{"formula": "PbSiGe2", "sg": "P3m1", "case": "+3.6% shear, axes [11-20] and [1-100]", "xc": "PBEsol", "average distance from each atom to its closest neighbor [Å]": 2.488, "shortest Ge–neighbor distance in the first coordination shell [Å]": 2.413, "longest Ge–X distance (X = first-shell neighbor) [Å]": 2.724}
{"formula": "W4Se7S", "sg": "Cm", "case": "-2% biaxial strain in the (001) plane", "xc": "PBE0@PBE", "theoretical direct gap E_g,dir [eV]": 2.283}
{"formula": "Au4PbGeP4", "sg": "Amm2", "xc": "PBE", "unit-cell edge length a [Å]": 11.28, "unit cell dimension b [Å]": 3.253, "c [Å]": 11.52, "crystallographic density D_x [g/cm³]": 9.362, "average distance from each atom to its closest neighbor [Å]": 2.385}
{"formula": "α-GaN", "case": "+3.6% (0001) biaxial strain, out-of-plane dimension fixed", "xc": "GFN1-xTB (tight binding)", "strain energy E_s [meV atom⁻¹]": 22.84, "avg. in-plane stress (+ = tension) [GPa]": 7.197}
{"formula": "Ba2SnPbO6", "sg": "P4/mmm", "xc": "PBEsol", "average volume per atom [Å3/atom]": 14.8}
{"formula": "Cd3Hg3S5Se", "sg": "P3m1", "xc": "HSE06", "theoretical direct gap E_g,dir [eV]": 0.928}
{"formula": "beta-CuBr", "sg": "P6_3mc", "xc": "GFN1-xTB (tight binding)", "average volume per atom [Å3/atom]": 24.5, "measured": "volume = 23.77 Å³/atom (diffraction)"}
{"formula": "RhPtPb4", "sg": "I422", "xc": "PET-OMAD-S (machine-learned potential)", "formation enthalpy [eV atom⁻¹]": -0.10}